zinc-blende CdS, [001] axis strained uniaxially by +1.5%
functional: PET-OMAD-S (machine-learned potential)
atomic volume: 24.8 Å³ per atom
observed: unstrained CdS (F-43m): volume 24.81 Å³/atom (diffraction)